DFT results

O4 Pa1 Y1 (I4₁/amd) by r²SCAN -> a 5.367 angstrom, c-axis lattice parameter 10.71 angstrom, mass per unit volume 8.263 g/cm³, mean nearest-neighbour (NN) spacing 2.302 angstrom, d_min(Pa–first shell) 2.291 angstrom, distance from protactinium to the furthest atom in its first coordination sphere 2.291 angstrom
Ir2 Mo1 Si6 (P3̄m1), at 5 GPa by PBE -> a 3.788 angstrom, c-axis lattice parameter 11.07 angstrom, mass per unit volume 7.834 g/cm³, mean nearest-neighbour (NN) spacing 2.455 angstrom, ⟨d_NN⟩ (Ir site, 8-fold coordination) 2.451 angstrom
FePtO3 (Cmcm), at 4 GPa by PBE -> a 3.060 angstrom, lattice parameter b 9.634 angstrom, c-axis lattice parameter 6.948 angstrom, mass per unit volume 9.693 g/cm³, mean nearest-neighbour (NN) spacing 2.052 angstrom, ⟨d_NN⟩ (Fe site, 2-fold coordination) 2.068 angstrom
Co9 Nb1 Ta2 (P3̄m1), at 5 GPa by r²SCAN -> a 5.063 angstrom, c-axis lattice parameter 6.201 angstrom, mass per unit volume 11.89 g/cm³, mean nearest-neighbour (NN) spacing 2.530 angstrom, d_min(Nb–first shell) 2.530 angstrom, distance from niobium to the furthest atom in its first coordination sphere 2.531 angstrom
As1 Ga3 P2 (Cm) by r²SCAN -> a 14.50 angstrom, lattice parameter b 3.893 angstrom, c-axis lattice parameter 9.304 angstrom, mass per unit volume 4.550 g/cm³, mean nearest-neighbour (NN) spacing 2.374 angstrom, β angle of the conventional unit cell 105.9 degrees
Ba2LaNbO6 (C2/m), -1% biaxial strain in the (100) plane by PBEsol -> a 10.47 angstrom, lattice parameter b 5.994 angstrom, c-axis lattice parameter 6.083 angstrom, mass per unit volume 6.359 g/cm³, mean nearest-neighbour (NN) spacing 2.164 angstrom, d_min(La–first shell) 2.341 angstrom
Ti3Co2SiP2 (Cmcm) by PBE -> a 3.628 angstrom, lattice parameter b 9.592 angstrom, c-axis lattice parameter 12.01 angstrom
O5 Sb1 Ta1 (I4mm), at 3 GPa by PBE -> a 5.306 angstrom, c-axis lattice parameter 9.124 angstrom, mass per unit volume 4.949 g/cm³, mean nearest-neighbour (NN) spacing 1.894 angstrom, d_min(O–first shell) 1.852 angstrom, distance from oxygen to the furthest atom in its first coordination sphere 1.926 angstrom
Al1 Ga2 N3 (P3m1), biaxially strained by +3% in the (0001) plane by PBEsol -> a 3.247 angstrom, c-axis lattice parameter 7.626 angstrom, mass per unit volume 4.973 g/cm³, mean nearest-neighbour (NN) spacing 1.935 angstrom, d_min(Ga–first shell) 1.951 angstrom, distance from gallium to the furthest atom in its first coordination sphere 1.978 angstrom
Zr5CuSn3 (P63/mcm), +3% uniaxial strain along [0001] by r²SCAN -> a 8.600 angstrom, c-axis lattice parameter 6.055 angstrom, mass per unit volume 7.500 g/cm³, mean nearest-neighbour (NN) spacing 2.857 angstrom, d_min(Zr–first shell) 2.706 angstrom, distance from zirconium to the furthest atom in its first coordination sphere 3.218 angstrom; vs experimental value: unstrained Zr5CuSn3 (P63/mcm): a = 8.6, c = 5.868 Å (X-ray diffraction)
α-WSi₂, -1% strain applied along the [001] axis by PBEsol -> a 3.210 angstrom, c-axis lattice parameter 7.742 angstrom, mass per unit volume 9.994 g/cm³, mean nearest-neighbour (NN) spacing 2.573 angstrom, d_min(Si–first shell) 2.566 angstrom, distance from silicon to the furthest atom in its first coordination sphere 2.618 angstrom; vs experimental value: unstrained WSi2 (MoSi2 type (C11b), I4/mmm): density 9.75 g/cm³ (X-ray density); unstrained WSi2 (tetragonal, I4/mmm): a = 3.21, c = 7.88 Å
V3Mn3Sn2 (Pm), at 5 GPa by PBEsol -> a 5.242 angstrom, lattice parameter b 4.222 angstrom, c-axis lattice parameter 5.337 angstrom, mass per unit volume 8.501 g/cm³, mean nearest-neighbour (NN) spacing 2.407 angstrom, d_min(V–first shell) 2.264 angstrom
InGaAlP3 (P3m1) by PBEsol -> a 3.952 angstrom, c-axis lattice parameter 9.725 angstrom, mass per unit volume 3.843 g/cm³, mean nearest-neighbour (NN) spacing 2.387 angstrom
Mo1 N2 Nb1 (P3̄m1), biaxially strained by -3% in the (0001) plane by PBEsol -> a 2.841 angstrom, c-axis lattice parameter 11.16 angstrom, mass per unit volume 9.231 g/cm³, mean nearest-neighbour (NN) spacing 2.136 angstrom, d_min(Mo–first shell) 2.111 angstrom, distance from molybdenum to the furthest atom in its first coordination sphere 2.156 angstrom
Ge1 Si3 (P3) by PBE -> a 6.760 angstrom, c-axis lattice parameter 6.444 angstrom, mass per unit volume 3.065 g/cm³, mean nearest-neighbour (NN) spacing 2.380 angstrom
Mo1 Ta1 W6 (P2/m), biaxially strained by +1% in the (001) plane by PBEsol -> a 2.769 angstrom, lattice parameter b 4.522 angstrom, c-axis lattice parameter 10.29 angstrom, mass per unit volume 17.85 g/cm³, mean nearest-neighbour (NN) spacing 2.707 angstrom, d_min(Ta–first shell) 2.756 angstrom
D0a NbNi₃ by PBEsol -> a 4.194 angstrom, lattice parameter b 5.043 angstrom, c-axis lattice parameter 4.493 angstrom, mass per unit volume 9.402 g/cm³, mean nearest-neighbour (NN) spacing 2.495 angstrom, d_min(Ni–first shell) 2.485 angstrom; vs experimental value: a = 4.26, b = 5.116, c = 4.565 Å (diffraction, on the paper's own axes)
Na3As-type Rb₃Sb by PBEsol -> a 6.288 angstrom, c-axis lattice parameter 11.13 angstrom, mass per unit volume 3.295 g/cm³, mean nearest-neighbour (NN) spacing 3.663 angstrom, d_min(Rb–first shell) 3.630 angstrom, distance from rubidium to the furthest atom in its first coordination sphere 4.084 angstrom; vs experimental value: a = 6.29, c = 11.17 Å (Na3As type); Rb3Sb (cubic): density 3.64 g/cm³ (X-ray density)
Hf1 O8 Ti2 Zr1 (Pm), biaxially strained by -0.8% in the (001) plane by PBE -> a 6.215 angstrom, lattice parameter b 3.893 angstrom, c-axis lattice parameter 9.462 angstrom, mass per unit volume 3.579 g/cm³, mean nearest-neighbour (NN) spacing 1.899 angstrom, d_min(Hf–first shell) 1.958 angstrom
SnGa4Se7 (Pc) by r²SCAN -> a 7.646 angstrom, lattice parameter b 6.745 angstrom, c-axis lattice parameter 13.15 angstrom, mass per unit volume 4.852 g/cm³, mean nearest-neighbour (NN) spacing 2.428 angstrom, β angle of the conventional unit cell 106.5 degrees; vs experimental value: a = 7.577, b = 6.666, c = 13.023 Å (293 K, X-ray diffraction, on the paper's own axes), density 5.009 g/cm³ (monoclinic, single crystal, X-ray density)
tetragonal CsAuCl3 perovskite (I4/mmm), +1.6% uniaxial strain along [001] by PBEsol -> a 7.311 angstrom, c-axis lattice parameter 11.00 angstrom, mass per unit volume 4.927 g/cm³, mean nearest-neighbour (NN) spacing 2.592 angstrom, d_min(Au–first shell) 2.299 angstrom, distance from gold to the furthest atom in its first coordination sphere 2.331 angstrom; vs experimental value: unstrained CsAuCl3 (tetragonal distorted perovskite, I4/mmm): a = 7.495, c = 10.88 Å (powder X-ray diffraction)
Ge1 Hf1 O8 Ti2 (Pmm2) by r2SCAN+rVV10 -> a 3.095 angstrom, lattice parameter b 3.684 angstrom, mass per unit volume 6.045 g/cm³, mean nearest-neighbour (NN) spacing 1.887 angstrom, d_min(Ti–first shell) 1.826 angstrom, distance from titanium to the furthest atom in its first coordination sphere 1.957 angstrom
tetragonal Be₁₂Ti by PBE -> a 7.318 angstrom, c-axis lattice parameter 4.166 angstrom, mass per unit volume 2.323 g/cm³, mean nearest-neighbour (NN) spacing 2.161 angstrom, d_min(Ti–first shell) 2.568 angstrom, distance from titanium to the furthest atom in its first coordination sphere 2.789 angstrom; vs experimental value: a = 7.36, c = 4.195 Å (ThMn12 type), density 2.28 g/cm³ (ceramic)
Na1 O8 Ta3 (Pmmn) by PBEsol -> a 3.798 angstrom, lattice parameter b 8.765 angstrom, c-axis lattice parameter 10.30 angstrom, mass per unit volume 6.723 g/cm³, mean nearest-neighbour (NN) spacing 1.904 angstrom, d_min(Ta–first shell) 1.772 angstrom
kappa-Hf₉Mo₄Co by PBE -> a 8.678 angstrom, c-axis lattice parameter 8.407 angstrom
Sn2GeSi (P3m1) by PBEsol -> a 4.253 angstrom, c-axis lattice parameter 14.11 angstrom, mass per unit volume 5.082 g/cm³, mean nearest-neighbour (NN) spacing 2.564 angstrom
As1 O4 Ta1 (Cmmm) by PBEsol -> a 6.731 angstrom, lattice parameter b 6.898 angstrom, c-axis lattice parameter 3.107 angstrom, mass per unit volume 7.364 g/cm³, mean nearest-neighbour (NN) spacing 2.004 angstrom, d_min(Ta–first shell) 1.963 angstrom
Bi3 Sr4 (I4̄3d), -1.2% strain applied along the [111] axis by PBEsol -> a 10.03 angstrom, mass per unit volume 6.437 g/cm³, mean nearest-neighbour (NN) spacing 3.357 angstrom, d_min(Sr–first shell) 3.355 angstrom, distance from strontium to the furthest atom in its first coordination sphere 3.839 angstrom, ⟨ε_⊥⟩ 0.422 %; vs experimental value: unstrained Bi3 Sr4 (I-43d): a = 10.101 Å (diffraction)
Mg1 Te1 (P6₃/mmc), at 4 GPa by LDA -> a 4.699 angstrom, c-axis lattice parameter 5.880 angstrom, mass per unit volume 4.487 g/cm³, mean nearest-neighbour (NN) spacing 2.713 angstrom, d_min(Mg–first shell) 2.713 angstrom, distance from magnesium to the furthest atom in its first coordination sphere 2.940 angstrom; vs experimental value: Mg1 Te1 (wurtzite, P63mc) at ambient pressure: density 3.85 g/cm³
Nb3 Ti5 (Pm) by LDA -> a 5.197 angstrom, lattice parameter b 2.712 angstrom, c-axis lattice parameter 9.370 angstrom, mass per unit volume 6.514 g/cm³, mean nearest-neighbour (NN) spacing 2.695 angstrom, β angle of the conventional unit cell 90.48 degrees
sudburyite (PdSb) by PBEsol -> a 4.084 angstrom, c-axis lattice parameter 5.576 angstrom, mass per unit volume 9.409 g/cm³, mean nearest-neighbour (NN) spacing 2.739 angstrom; vs experimental value: a = 4.078, c = 5.591 Å (NiAs type), density 9.41 g/cm³ (sudburyite, X-ray density)
Mg1 Te8 Zn7 (Pm) by PBEsol -> a 7.472 angstrom, lattice parameter b 4.310 angstrom, c-axis lattice parameter 14.21 angstrom, mass per unit volume 5.453 g/cm³, mean nearest-neighbour (NN) spacing 2.636 angstrom, β angle of the conventional unit cell 90.02 degrees